Computed values

We ran rSCAN on K2FeFCl4 in P4/mmm (remark: not the ground state) and found that its calculated E_g is 1.18 eV. We ran WC on V2Pd3Zn in P4/mmm and found that its calculated E_g is 0.00 eV. We ran MN15-L on Li2CdSiS4 in I-42m and found that its calculated E_g is 3.61 eV. In the lab, Li2CdSiS4 (orthorhombic, Pmn21) shows a band gap of 3.76 eV. We ran rMGGAC on C5FeS5 in C2/c and found that its calculated E_g is 2.25 eV. When Mo3S2Se4 in Cm (+1.5% (001) biaxial strain) is calculated with r²SCAN+D3(BJ), the calculated E_g is 1.02 eV. We ran LAK on Ca2Cu3AlPb4 in P-4m2 and found that its calculated E_g is 0.00 eV. When CsAlS2 in C2/c is calculated with HSE06, the calculated E_g is 4.50 eV. When AgH4C2N3Se2 in P21/c is calculated with GW (G0W0 from PBEsol), the calculated E_g is 3.28 eV. When Ag4Ga4S6TeSe in P1 is calculated with PBEsol, the calculated E_g is 0.71 eV. We ran PBEsol0 on 4H-silicon and found that its calculated E_g is 1.81 eV. When Si (diamond, Fd-3m) is measured, the band gap is 1.14 eV. We ran MS2 on FeB4 in Pnnm (+3% uniaxial strain along [010], other dimensions held) and found that its calculated E_g is 0.00 eV. Measurements on unstrained FeB4 (Pnnm) find a band gap of 0 eV (a metal, no gap). We ran r²SCAN+SOC on TiGe3 in Cmcm and found that its calculated E_g is 0.00 eV. When In3Ga5Se5S3 in P3m1 (+1.5% (0001) biaxial strain) is calculated with HSE06+D3(BJ), the calculated E_g is 1.34 eV. When CrPd6In in P4/mmm (+1.5% uniaxial deformation along [100], cell otherwise fixed) is calculated with r2SCAN, the calculated E_g is 0.00 eV. When Ti2MoGe6 in C222 (+0.5% biaxial strain in the (001) plane) is calculated with LDA, the calculated E_g is 0.00 eV. We ran HSE06+D3 on potassium hexaiodotellurate in R-3 and found that its calculated E_g is 2.29 eV. In experiments on K2TeI6 (P21/c), the optical gap is 1.38 eV (optical).